Q: What does r2SCAN give for trigonal Ga3N2As (P3m1, No. 156) (+0.5% biaxial strain parallel to (0001))?
A: The average volume per atom is 14.9 A^3/atom.

Task: estimate the LDA result for cubic rhenium(VI) oxide.
Answer: average volume per atom 12.7 A^3/atom
Experiment gives it a volume of 13.02 Å³/atom (diffraction).

Q: What does PBE give for trigonal manganese germanium nitride (P3m1, No. 156) (remark: not the ground state)?
A: The average volume per atom is 11.3 A^3/atom.

Q: What does PET-OMat-S (machine-learned potential) give for rock salt scandium monoarsenide (Fm-3m, No. 225) (-2% biaxial strain parallel to (001))?
A: The average volume per atom is 20.0 A^3/atom.
In the lab, unstrained ScAs (Fm-3m) shows a volume of 20.39 Å³/atom (diffraction).